First-principles data

Compound  Symmetry  Theory  Remark  Electronic band gap at 300 K from the r2SCAN meta-GGA [eV]  experimental value
In₂Li₂SiS₆  Cc, #9  DFT (r2SCAN)  -  2.28  band gap 3.61 eV (powder)
yttrium scandate (YScO₃)  Pnma, #62  DFT (r2SCAN)  -  4.34  YScO3 (phase not stated): band gap 5.8 eV (film, co-sputtered on Ge)
Ba5Nb4O15  P-3m1  DFT (r2SCAN)  -  2.61  band gap 3.85 eV (layered perovskite)
Y3GaO6  Cmc21  DFT (r2SCAN)  -  3.74  band gap 5.49 eV (powder, UV-visible absorption)
NiAs-type barium oxide  P6₃/mmc, #194  DFT (r2SCAN)  -  2.60  BaO (Fm-3m): band gap 4.2 eV (single crystal)
chalcopyrite GaAs₀.₅P₀.₅  I4̄2d, #122  DFT (r2SCAN)  -  1.48  GaAs0.5P0.5 (alloy, F-43m): band gap 2.05 eV
GaInO₃ II  -  DFT (r2SCAN)  -  1.66  GaInO3 (β-Ga2O3 type, C2/m): band gap 3.3 eV (approximate)
cobalt diarsenide (CoAs₂)  P2₁/c, #14  DFT (r2SCAN)  By 300 K the gap moves by over half of itself, which is too much for a theory of second order  0.11  band gap 0.35 eV (thermal gap, approximate)
magnesium aluminate spinel  -  DFT (r2SCAN)  -  5.30  -
calcium indate (CaIn₂O₄)  Fd3̄m, #227  DFT (r2SCAN)  -  2.15  CaIn2O4 (Pnma): band gap 3.2 eV (powder, approximate, RuO2-loaded photocatalyst)
Sn₂OF₅  C2/m, #12  DFT (r2SCAN)  -  1.54  -
ordered ZnGe₀.₅Si₀.₅P₂  I4̄, #82  DFT (r2SCAN)  -  1.28  -